Calculations on Tl$_2$Li$_5$ (R$\bar{3}$m, rhombohedral) with r2SCAN yield a hexagonal lattice constant a of 4.696 Å and a lattice parameter c (hexagonal setting) of 20.384 Å. With r²SCAN+rVV10, we obtain for the 180° domain boundary on (11$\bar{2}$0) in wurtzite Al$_{0.792}$B$_{0.208}$N (armchair IDB, one random alloy configuration, 240 sites) an a-axis length of the single-domain crystal of 2.999 Å and a c-axis length of the single-domain crystal of 4.812 Å. With r²SCAN+rVV10, we obtain for layered hexagonal phase of Zn$_{0.67}$Mg$_{0.33}$O with a beryllium cation fraction of 16.7%, constrained to stay flat (fully relaxed, single Zn$_{24}$Mg$_{16}$Be$_8$O$_{48}$ SQS) (remark: not checked against measurements) an a-axis lattice parameter of 3.300 Å and a unit-cell dimension along the c axis of 4.434 Å. Calculations on Ca and Si co-doped wurtzite GaN (4.17% and 4.17% of cation sites, respectively) (fully relaxed, single Ga$_{44}$Ca$_2$Si$_2$N$_{48}$ SQS) with PBEsol (remark: not checked against measurements) yield an a-axis lattice parameter of 3.194 Å and a unit-cell dimension along the c axis of 5.198 Å. With LDA, we obtain for Be-doped polar orthorhombic HfO$_2$ (Pca2₁) with Be on 3.12% of cation sites and charge-compensating vacancies on 1.56% of O sites (fully relaxed, single Hf$_{31}$BeO$_{63}$ SQS) (remark: not checked against measurements) an a-axis lattice parameter of 5.182 Å, a unit-cell parameter b of 4.992 Å and a unit-cell dimension along the c axis of 4.987 Å. Calculations on layered hexagonal (held flat) GaN with Ca on 16.7% of the cation sites and Si on 16.7% of the cation sites (stress-free, one quasi-random Ga32Ca8Si8N48 cell) with LDA (remark: not checked against measurements) yield an a-axis lattice parameter of 3.375 Å and a unit-cell dimension along the c axis of 4.548 Å. With r2SCAN, we obtain for Mg and Si co-doped wurtzite AlN (8.33% and 8.33% of cation sites, respectively) ((0001) film, ε$_{xx}$ = ε$_{yy}$ = 0%, single SQS cell (Al$_{40}$Mg$_4$Si$_4$N$_{48}$)) (remark: not checked against measurements) an a-axis lattice parameter of 3.113 Å and a unit-cell dimension along the c axis of 4.990 Å. Calculations on wurtzite AlN alloyed with Lu at 16.7% of the cation sites ((0001) film, ε$_{xx}$ = ε$_{yy}$ = +2%, single SQS cell (Al$_{40}$Lu$_8$N$_{48}$)) with LDA (remark: not checked against measurements) yield an a-axis lattice parameter of 3.252 Å and a unit-cell dimension along the c axis of 4.908 Å. As measured, NiAsSe (P213) has a = 5.847 Å (diffraction). Calculations on NiAsSe (P2$_1$3, cubic) with r2SCAN yield an a-axis length of 5.843 Å. Calculations on anatase TiO2 ((112) film at +3% biaxial strain, space group C2/c, the ideal anatase cell's axes a ≤ b) with r²SCAN+rVV10 (remark: not checked against measurements) yield a cell length a of 3.791 Å, a b lattice parameter of 3.791 Å, a length of lattice vector c of 9.701 Å, a cell volume per formula unit of 34.76 Å3 and a maximum deviation of the cell angles from 90° of 3.0 deg. In the lab, Ga2Pt (Fm-3m) shows a = 5.923 Å (cubic). Calculations on fluorite-type Ga$_2$Pt (Fm$\bar{3}$m, cubic) with r2SCAN yield an a-axis length of 5.934 Å. With PBEsol, we obtain for a (110) superlattice of rutile TiO2 and ZrO2 (1 and 1 cation planes in turn, stress-free, space group Pc, the ideal rutile cell's axes a ≤ b) (remark: not checked against measurements) a cell length a of 4.755 Å, a b lattice parameter of 4.755 Å, a length of lattice vector c of 3.125 Å, a cell volume per formula unit of 35.32 Å3 and a maximum deviation of the cell angles from 90° of 1.4 deg. Calculations on Ga and Lu co-doped wurtzite AlN (4.17% and 4.17% of cation sites, respectively) (fully relaxed, single Al$_{44}$Ga$_2$Lu$_2$N$_{48}$ SQS) with r²SCAN+rVV10 (remark: not checked against measurements) yield an a-axis lattice parameter of 3.132 Å and a unit-cell dimension along the c axis of 5.005 Å. With HSE06, we obtain for Mg and W co-doped wurtzite AlN (25% and 8.33% of cation sites, respectively) (fully relaxed, single Al$_{32}$Mg$_{12}$W$_4$N$_{48}$ SQS) (remark: not checked against measurements) an a-axis lattice parameter of 3.208 Å and a unit-cell dimension along the c axis of 5.042 Å. With LDA, we obtain for sodium and gallium co-doped ZnO, hexagonal BN-like polymorph with planarity enforced, 25% and 25% of cation sites respectively (fully relaxed, single Zn$_{24}$Na$_{12}$Ga$_{12}$O$_{48}$ SQS) (remark: not checked against measurements) an a-axis lattice parameter of 3.481 Å and a unit-cell dimension along the c axis of 4.313 Å. With LDA, we obtain for a rutile cell of 8 TiO$_2$ formula units in which germanium replaces 1 of the titanium atoms (stress-free, space group C2/m, the ideal rutile cell's axes a ≤ b) (remark: not checked against measurements) a cell length a of 4.533 Å, a b lattice parameter of 4.533 Å, a length of lattice vector c of 2.916 Å, a cell volume per formula unit of 29.95 Å3 and a maximum deviation of the cell angles from 90° of 0.1 deg. Calculations on layered hexagonal (held flat) AlN with Er on 50% of the cation sites (stress-free, one quasi-random Al24Er24N48 cell) with r²SCAN+rVV10 (remark: not checked against measurements) yield an a-axis lattice parameter of 3.618 Å and a unit-cell dimension along the c axis of 4.650 Å. With LDA, we obtain for wurtzite GaN with Zn on 25% of the cation sites and Hf on 25% of the cation sites (stress-free, one quasi-random Ga24Zn12Hf12N48 cell) (remark: not checked against measurements) an a-axis lattice parameter of 3.273 Å and a unit-cell dimension along the c axis of 5.160 Å. In experiments on YAg2In (Fm-3m), a = 6.914 Å (diffraction). Calculations on YAg2In (Fm-3m) with RPBE yield an a-axis length of 7.095 Å. With r²SCAN+rVV10, we obtain for scandium-doped zinc blende AlN, 41.7 at.% on the cation sublattice (fully relaxed, single Al$_{28}$Sc$_{20}$N$_{48}$ SQS) an a-axis lattice parameter of 4.572 Å. Calculations on Be and Ge co-doped wurtzite GaN (8.33% and 8.33% of cation sites, respectively) (fully relaxed, single Ga$_{40}$Be$_4$Ge$_4$N$_{48}$ SQS) with r²SCAN+rVV10 (remark: not checked against measurements) yield an a-axis lattice parameter of 3.146 Å and a unit-cell dimension along the c axis of 5.124 Å. Calculations on wurtzite ZnO with Cd on 25% of the cation sites ((0001) film at +1% biaxial strain, one quasi-random Zn36Cd12O48 cell) with LDA (remark: not checked against measurements) yield an a-axis lattice parameter of 3.311 Å and a unit-cell dimension along the c axis of 5.198 Å. Calculations on Ca-doped GaN in the planar-constrained layered hexagonal phase (6.25% cation substitution, compensating vacancies at 2.08% of N sites) (fully relaxed, single Ga$_{45}$Ca$_3$N$_{47}$ SQS) with PBEsol (remark: not checked against measurements) yield an a-axis lattice parameter of 3.364 Å and a unit-cell dimension along the c axis of 4.640 Å. Calculations on NaCl-type GaN with Sb substituting 8.33% of the cations (fully relaxed, single Ga$_{44}$Sb$_4$N$_{48}$ SQS) with r2SCAN (remark: not checked against measurements) yield an a-axis lattice parameter of 4.305 Å.